Formula; Symmetry; Case; Theory; Remark; Result; experimental value
MnRhRuO₆; P4₂nm; -; r2SCAN; -; "crystal density 6.54 g/cm^3; signed distance to the hull of all other phases (positive above) 16 meV atom⁻¹; cohesive energy (E_coh) 4.94 eV/atom; Fermi-level density of states 0.18 per eV per atom"; -
Ba2MnTeO6; Fm-3m; -; r²SCAN+U+rVV10; -; "maximum on-site magnetic moment 4.20 μB; μ_0M 0.00 T; E(lowest non-FM order) − E(FM) -34 meV per magnetic atom"; ordered moment = 4.34 μB (for Mn, 2.1 K, neutron powder diffraction)
Mo2B; I4/m; no spin; PBE; -; E_form -0.33 eV/atom; Mo2B (I4/mcm): formation enthalpy = -25.5 kcal/mol, or -0.369 eV/atom (298 K)
Ca2BN2F; Pnma; -; r2SCAN; -; net magnetization 0.00 μ_B/atom; -
YCuOSe; P4/nmm; -; r²SCANh; -; "calculated direct band gap 2.45 eV; crystal density 6.28 g/cm^3; signed distance to the hull of all other phases (positive above) -10 meV atom⁻¹"; optical gap = 2.58 eV (polycrystal, bulk sample)
NaCu₃S₃; P6̄m2; nonmagnetic calculation; r2SCAN; -; "crystal density 4.30 g/cm^3; cohesive energy (E_coh) 3.54 eV/atom; Fermi-level density of states 0.941 per eV per atom"; -
KBeP; P2₁3; -; r2SCAN; -; E_form -0.37 eV/atom; -
Li2SrAs2; I4/mmm; -; PBE; -; net magnetization 0.00 μ_B/atom; -
WAsOF₇; P1; -; r²SCAN+D4; -; net magnetization 0.00 μ_B/atom; -
CdPd₂Te₃; P3̄m1; -; r²SCAN+rVV10; -; net magnetization 0.00 μ_B/atom; -
NbVF₆; I4/mmm; -; r²SCAN+U; -; net magnetization 0.00 μ_B/atom; -
NbGeSb; P4/nmm; -; PBE; -; E_form -0.33 eV/atom; -
NaNiGaF6; P312; -; r²SCAN+U; the magnetic order is undecided; net magnetization 0.22 μ_B/atom; -
rock-salt LiBr; Fm-3m; -; r2SCAN; -; calculated E_gap 5.87 eV; band gap = 7.95 eV (NaCl structure)
RbTaS3; Cmc21; -; r²SCAN+rVV10; -; cell volume per atom 25.7 Å3/atom; -
Ni₆Ge₂As; P6̄2m; -; r2SCAN; -; cell volume per atom 12.0 Å3/atom; -
V₂O₂(OH)₃; Cm; -; r²SCAN+U+rVV10; -; "crystal density 3.61 g/cm^3; signed distance to the hull of all other phases (positive above) 15 meV atom⁻¹"; V2O2(OH)3 (haggite, C2/m): density = 3.53 g/cm³
Ba2MnTcO6; P-6m2; -; r²SCAN+U; -; cell volume per atom 13.3 Å3/atom; -
CsNaS; P4/nmm; -; HSE06; -; cell volume per atom 30.5 Å3/atom; volume = 30.43 Å³/atom (diffraction)
SnNF; P4/nmm; -; r2SCAN; -; E_form -0.99 eV/atom; -
SrCaTc₂O₆; Pmc2₁; -; r2SCAN; -; "largest altermagnetic band splitting 0.14 eV; average altermagnetic spin splitting 0.013 eV; energy of the lowest non-altermagnetic order relative to the lowest altermagnetic order 21.3 meV per magnetic atom"; -
CuMnF₆; I4/mmm; -; r2SCAN; -; net magnetization 0.00 μ_B/atom; -
K2PdTeO5; P21/m; -; r2SCAN; -; bulk elastic modulus 81 GPa; -
B-type Nd₂O₃; -; -; the Hubbard-I limit (on PBEsol, with multiplets scaled to measurement); -; "f-ion valence in the Hubbard-I approximation 3; valence-band-to-f charge-transfer energy in the Hubbard-I approximation 5.4 eV"; -
Zr₂Fe₃Al; P6₃/mmc; -; r2SCAN; -; cell volume per atom 15.3 Å3/atom; -
KLuS2; P63/mmc; -; r2SCAN; -; calculated E_gap 2.81 eV; KLuS2 (R-3m): optical gap = 4.03 eV (at room temperature, by photoluminescence excitation, on Eu-doped single-crystalline platelets)
Tl₂NiMnCl₆; P4/mmm; -; r²SCAN+U+rVV10 fit to orders; -; "magnon bandwidth from energy mapping 115 meV; θ_CW (fit to energies of magnetic configurations) -284 K; magnon velocity from energy mapping 14.2 km s⁻¹"; -
α-eucryptite (LiAlSiO4); R3; -; HSE06; -; E_form -2.93 eV/atom; LiAlSiO4 (eucryptite): formation enthalpy = -2123.3 kJ/mol (298.15 K)
U₂NiSb₄; P4̄m2; -; r²SCAN+rVV10; -; cell volume per atom 24.7 Å3/atom; -
Na₄Ba₃V₄O₁₅; R3̄m; -; r²SCAN+U; -; net magnetization 0.00 μ_B/atom; -
LuYIr₈B₈; P4̄m2; -; r2SCAN; -; net magnetization 0.00 μ_B/atom; -
Li₃PdGe; P6₃mc; -; r²SCAN+rVV10; -; cell volume per atom 14.7 Å3/atom; -